DFT results

We ran PBE+D3(BJ) on S1 Se3 Ta1 W1 [P3m1] and found that its enthalpy of formation is -0.74 eV per atom. We ran PET-OMAD-S (machine-learned potential) on Mo1 Nb1 [Cmmm] and found that its enthalpy of formation is -0.02 eV per atom. When Br6 Cs2 Ge1 Pb1 [I4/m] is calculated with PET-OMAD-S (machine-learned potential), the enthalpy of formation is -1.32 eV per atom. When Cl2 Li5 N1 [R-3m] is calculated with DFT (PBEsol), the enthalpy of formation is -1.16 eV per atom. We ran DFT (PBEsol) on Ge5 Sn3 [P-43m] and found that its enthalpy of formation is 0.04 eV per atom. When Cs2 Nb1 O12 Sb1 W2 [C2/m] is calculated with DFT (r2SCAN), the enthalpy of formation is -2.37 eV per atom. When Si4 Ti1 V1 [P2/c] is calculated with PET-OMat-S (machine-learned potential), the enthalpy of formation is -0.52 eV per atom. When a free-standing 2D crystal of S7 Se3 Sn5 [Cm] (1-layer) is calculated with PBE+D3(BJ), the enthalpy of formation is -0.39 eV per atom. We ran MACE-MPA-0 (machine-learned potential) on hafnium titanate [Pc] and found that its enthalpy of formation is -3.45 eV per atom. When HfTiO4 (orthorhombic alpha-PbO2 type, disordered, Pbcn) is measured, the formation enthalpy is -2034 kJ/mol (powder, 298 K, oxide-melt solution calorimetry with tabulated oxide enthalpies). When HfGa2-type TiAl2 is calculated with DFT (PBEsol), the enthalpy of formation is -0.44 eV per atom. We ran SevenNet-l3i5 (machine-learned potential) on Co1 Fe1 [Imma] and found that its enthalpy of formation is -0.08 eV per atom. We ran PBE+D3 on a sheet of HgGeBr3Cl3 (remark: doubtful: it includes the strain energy of another functional's geometry) and found that its enthalpy of formation is -0.63 eV per atom. When La1 Nd1 O3 [P3m1] is calculated with rSCAN (remark: doubtful: it includes the strain energy of another functional's geometry), the enthalpy of formation is -3.70 eV per atom. We ran vdW-DF-C09 on Hf1 Ni4 Y1 [F-43m] and found that its enthalpy of formation is -0.43 eV per atom. When Co2 Fe1 La4 Mn1 Si4 [I-42m] is calculated with DFT (PBEsol), the enthalpy of formation is -0.67 eV per atom. We ran DFT (r2SCAN) on CuO [P42/mmc] (remark: doubtful: it includes the strain energy of another functional's geometry) and found that its enthalpy of formation is -0.71 eV per atom. When CuO (monoclinic, C2/c) is measured, the formation enthalpy is -155.2 kJ/mol, or -0.8043 eV/atom (298 K). We ran DFT (PBE) on Ge2 O6 Sn1 [C2] and found that its enthalpy of formation is -1.53 eV per atom. When Ba2 In1 Se5 Y1 [Cmc2_1] is calculated with DFT (PBEsol), the enthalpy of formation is -1.65 eV per atom. We ran WC on TiAlGa2O6 [R3] (remark: doubtful: it includes the strain energy of another functional's geometry) and found that its enthalpy of formation is -2.38 eV per atom. When Cd2 Hg1 Se1 Te2 [I-4m2] is calculated with DFT (PBE), the enthalpy of formation is -0.39 eV per atom. When ScSiGeNbTe8 [Cm] is calculated with DFT (LDA) (remark: doubtful: it includes the strain energy of another functional's geometry), the enthalpy of formation is -0.36 eV per atom. We ran MACE-MPA-0 (machine-learned potential) on a sheet of GeTiO3 [R-3] (1 layer) (remark: doubtful: it includes the strain energy of another functional's geometry) and found that its enthalpy of formation is -2.41 eV per atom. When Hf2 O2 S1 Te1 [P2_1] is calculated with MACE-MPA-0 (machine-learned potential), the enthalpy of formation is -2.31 eV per atom. When γ-Ca3P2O8 is calculated with revTPSS, the enthalpy of formation is -2.90 eV per atom. In experiments on Ca3P2O8 (trigonal, R3c), the formation enthalpy is -4125 kJ/mol, or -3.289 eV/atom. When silver indium selenide [P3m1] is calculated with PBE+D3(BJ) (remark: doubtful: it includes the strain energy of another functional's geometry), the enthalpy of formation is -0.27 eV per atom. When AgInSe2 (I-42d) is measured, the formation enthalpy is -241.8 kJ/mol, or -0.6265 eV/atom. We ran DFT (PBE) on Hg1 Sn1 Ta6 [Pm-3] and found that its enthalpy of formation is 0.13 eV per atom. We ran DFT (LDA) on rock-salt zirconium nitride (remark: doubtful: it includes the strain energy of another functional's geometry) and found that its enthalpy of formation is -2.18 eV per atom. Experiment gives ZrN (Fm-3m) a formation enthalpy of -365.5 kJ/mol, or -1.894 eV/atom (298 K). We ran DFT (LDA) on Al4Ga2As3I3 [Cm] (remark: doubtful: it includes the strain energy of another functional's geometry) and found that its enthalpy of formation is -0.26 eV per atom. We ran SevenNet-l3i5 (machine-learned potential) on C2 Pb1 Si12 Sn1 [R3m] and found that its enthalpy of formation is 0.28 eV per atom. We ran PET-OMAD-S (machine-learned potential) on TiV4Si3 [I4/mcm] and found that its enthalpy of formation is -0.63 eV per atom. When B4 Fe1 Ni2 Os1 [Pm] is calculated with MS2 (remark: doubtful: it includes the strain energy of another functional's geometry), the enthalpy of formation is -0.12 eV per atom. When Al2 In2 N6 Sc1 Y1 [C2] is calculated with PET-OMAD-S (machine-learned potential), the enthalpy of formation is -0.92 eV per atom.